Task: estimate the BLYP result for Ni<sub>2</sub>P [P-62m].
Answer: spin moment of Ni 0.00 μB

Q: What does PBE0 give for BaNiF<sub>4</sub> [Cmc2<sub>1</sub>]?
A: The spin moment of Ni is 1.74 μB.
In the lab, BaNiF4 (Cmc21) shows an ordered moment of 2 μB (for Ni, roughly, at 4.2 K, by neutron diffraction, on a powder).